formula; space group; case; experimental value; method; remark; result
YSc2Cu6Al3; C2/m; -; -; r2SCAN meta-GGA; -; average volume per atom 16 Å³/atom
LaY35UMo5O72; P1; -; -; r2SCAN meta-GGA; -; calculated energy band gap 1.8 eV
Na2Zr2In2N; P-3m1, trigonal; (0001) facet; -; r2SCAN+rVV10; -; vacuum work function 3.5 eV
KYNb6Cl18; R3; -; -; r2SCAN+rVV10; -; "shear modulus 19 GPa; Young modulus 46 GPa"
orthorhombic SrSnO3; Pnma, orthorhombic; (100) facet; -; r2SCAN meta-GGA; -; E_surf 1.4 J/m²
BeS; Cc, monoclinic; (010) facet; -; r2SCAN meta-GGA; -; E_surf 0.5 J/m²
Ag4Bi2O5; Pnna, orthorhombic; -; -; r2SCAN meta-GGA; -; "shear modulus 18 GPa; Young modulus 48 GPa"
Er3Cu3AlSi2; Cmc21, orthorhombic; -; -; r2SCAN meta-GGA; 4f levels left out; calculated energy band gap 0.0 eV
Cu2CdO4; P2/c, monoclinic; -; -; r2SCAN meta-GGA; -; average volume per atom 12 Å³/atom
ThMn2Pt3Sb3; Imm2, orthorhombic; -; -; r2SCAN meta-GGA; -; formation energy per atom -0.7 eV/atom
VMn2C2; Cmcm; -; -; r2SCAN meta-GGA; -; "calculated density 6.35 g/cm³; atomization energy per atom 5.42 eV/atom; electronic DOS g(EF) 0.403 per eV per atom"
K9Hg5TlTe5; P42/m, tetragonal; -; -; r2SCAN+rVV10; -; average volume per atom 34 Å³/atom
Tm6Ni13Zn3; R-3m, rhombohedral; -; -; r2SCAN meta-GGA; -; "calculated density 9.50 g/cm³; decomposition energy (negative if stable) 165 meV/atom; electronic DOS g(EF) 0.43 per eV per atom"
ScZr2N3; Pnma, orthorhombic; (010) facet; -; r2SCAN meta-GGA; -; E_surf 1.5 J/m²
TaNb2O6; P42/mnm, tetragonal; -; -; r2SCAN meta-GGA; -; magnetic moment 0.0 μB/atom
Fe4CoGa2; R-3m, rhombohedral; -; -; r2SCAN meta-GGA; -; magnetic moment 1.6 μB/atom
TiCu3; P63/mmc, hexagonal; -; -; r2SCAN meta-GGA; -; formation energy per atom 0.1 eV/atom
WSi2; C2/m, monoclinic; -; WSi2 (I4/mmm): volume 13.48 Å³/atom (diffraction); r2SCAN meta-GGA; -; average volume per atom 13 Å³/atom
CaLuYO4; Pnma, orthorhombic; -; -; r2SCAN meta-GGA; -; incompressibility 111 GPa
BaB6; Pm-3m, cubic; (110) facet; -; r2SCAN+rVV10; -; E_surf 2.5 J/m²
In2(CN2)3; P321, trigonal; -; -; r2SCAN meta-GGA; -; "calculated density 3.81 g/cm³; decomposition energy (negative if stable) 34 meV/atom; atomization energy per atom 5.13 eV/atom"
TlNi2GeO3(AsO4); R-3, rhombohedral; -; -; r2SCAN+U+rVV10; -; "shear modulus 23 GPa; Young modulus 62 GPa"
Mn2Sc3AlO8; P21/m, monoclinic; -; -; r2SCAN+U; -; calculated energy band gap 3.5 eV
Sc6PtCu26Al3; P-4m2, tetragonal; (101) facet; -; r2SCAN meta-GGA; -; E_surf 1.8 J/m²
RbVO3; Pbcm, orthorhombic; -; -; r2SCAN meta-GGA; -; magnetic moment 0.0 μB/atom
LiNi2AlO6; C2/m, monoclinic; (001) facet, without spin polarization; -; r2SCAN+U+rVV10; -; valence band maximum below the vacuum level 6.4 eV
ZrZn2Al; P4/mmm, tetragonal; -; -; GGA-PBEsol; -; calculated energy band gap 0.0 eV
V4C3S2; P-3m1, trigonal; (0001) facet; -; r2SCAN meta-GGA; -; vacuum work function 5.5 eV
YAu3; Cmcm; (130) surface; -; r2SCAN meta-GGA; -; vacuum work function 4.2 eV
CaLa3Ni4; P3m1, trigonal; -; -; r2SCAN meta-GGA; -; "calculated density 5.52 g/cm³; decomposition energy (negative if stable) 24 meV/atom; atomization energy per atom 4.27 eV/atom; electronic DOS g(EF) 0.90 per eV per atom"
Ca3Y2S6; C2/m, monoclinic; -; -; HSE06 hybrid DFT; -; calculated energy band gap 3.0 eV
InGaN2; Pmc21, orthorhombic; (110) facet; -; r2SCAN+rVV10; -; valence band maximum below the vacuum level 5.4 eV